First-principles data

According to PET-MAD-S 1.6 (machine-learned potential), Te₈WZr [P422] has a cell volume per atom of 30.8 Å^3/atom.
According to PET-OMat-S (machine-learned potential), NiSn₈Zn [C222] has a cell volume per atom of 24.7 Å^3/atom.
At the PBEsol level, OSSn [P4/nmm] shows a cell volume per atom of 15.6 Å^3/atom.
According to r2SCAN, Sn3Ge4SeTe6 [Cm] (-3% biaxial strain in the (001) plane) has a cell volume per atom of 29.0 Å^3/atom.
According to PBE, AsGaIn₃Sb₃ [Amm2] has a cell volume per atom of 33.6 Å^3/atom.
At the PBEsol level, La3TiBi2O9 [Cmmm] shows a cell volume per atom of 14.9 Å^3/atom.
At the PBEsol level, H₈Li₃N₄Na [C2] (P = 1.5 GPa) shows a cell volume per atom of 8.2 Å^3/atom.
At the r2SCAN level, CaMn₂Se₃ [P-3m1] (remark: not the ground state) shows a cell volume per atom of 22.1 Å^3/atom.
At the PBE level, Mg3Zn2O5 [R-3m] (+1.5% uniaxial strain along [0001]) shows a cell volume per atom of 9.9 Å^3/atom.
In experiments on Cu2GeHgS4 (I-42m), the volume is 19.84 Å³/atom (diffraction). At the PBEsol level, stannite Cu₂GeHgS₄ [I-42m] shows a cell volume per atom of 19.5 Å^3/atom.
As measured, PbS (Fm-3m) has a volume of 25.86 Å³/atom (120 K, diffraction). According to PBE, PbS [P6₃/mmc] has a cell volume per atom of 27.3 Å^3/atom.
According to PBEsol, In2GaAlN4 [P3m1] (P3m1 order with 10% unlike pairs) has a cell volume per atom of 13.2 Å^3/atom.
According to PBEsol, CdMg₄STe₄ [Imm2] has a cell volume per atom of 31.8 Å^3/atom.
At the WC level, FLuTe [R-3m] shows a cell volume per atom of 22.6 Å^3/atom.
At the PBE+D3(BJ) level, ordered WS₁.₂₅Se₀.₇₅ [Pm] (Pm ordered phase, 18% dissimilar pairs) shows a cell volume per atom of 18.3 Å^3/atom.
According to PBEsol, O₈TaW₂ [Amm2] (uniaxially strained by +0.8% along [010]) has a cell volume per atom of 11.7 Å^3/atom.
At the SevenNet-0 (machine-learned potential) level, B₂NSb [P3m1] (biaxially strained by +1% in the (0001) plane) (remark: doubtful: it relaxed to a cell whose proportions differ from the given one's by over 8%) shows a cell volume per atom of 11.4 Å^3/atom.
According to EAM (force field), Co₉MoTa₂ [R-3m] has a cell volume per atom of 12.2 Å^3/atom.
At the r2SCAN level, ordered Hf₀.₂₅Ti₀.₇₅O₂ [Immm] (biaxially strained by +3.6% in the (001) plane) shows a cell volume per atom of 11.6 Å^3/atom.
At the r2SCAN level, ordered Hf₀.₂Zr₀.₈O₂ [I4/m] shows a cell volume per atom of 10.9 Å^3/atom.
According to PBE+U, Co₃FeInO₆ [Cm] has a cell volume per atom of 12.3 Å^3/atom.
According to PBE+U, CoF₄Na₂ [P2₁/c] has a cell volume per atom of 15.5 Å^3/atom.
According to PET-OMat-S (machine-learned potential), MgVPI [P4/mmm] has a cell volume per atom of 21.5 Å^3/atom.
At the r2SCAN+D3(BJ) level, NbNBr [Pmn21] (+1.5% uniaxial strain along [100]) shows a cell volume per atom of 21.4 Å^3/atom.
According to AM05, CN₃Ti₄ [Cmmm] has a cell volume per atom of 9.5 Å^3/atom.
In experiments on Si2N2O (Cmc21), the volume is 11.81 Å³/atom (diffraction). According to PBE, Si2N2O [Cmc21] has a cell volume per atom of 12.2 Å^3/atom.
At the PBEsol level, CdSe₃Zn₂ [P3m1] shows a cell volume per atom of 24.2 Å^3/atom.
According to PBE+U, Cr₃Fe₉O₁₆ [Pmm2] has a cell volume per atom of 11.4 Å^3/atom.
According to MACE-MPA-0 (machine-learned potential), AlC₃RuTi₅ [R3m] (uniaxially strained by +2% along [0001]) has a cell volume per atom of 12.8 Å^3/atom.
Experimentally, SeZn (F-43m) has a volume of 22.55 Å³/atom (diffraction). According to Stillinger-Weber (force field), cubic SeZn has a cell volume per atom of 22.8 Å^3/atom.
According to CHGNet 0.3.0 (machine-learned potential), LuNaO₆Ti₂ [Amm2] (P = 5 GPa) has a cell volume per atom of 11.5 Å^3/atom.
According to r2SCAN, CFHgKO₃ [P-6m2] has a cell volume per atom of 14.8 Å^3/atom.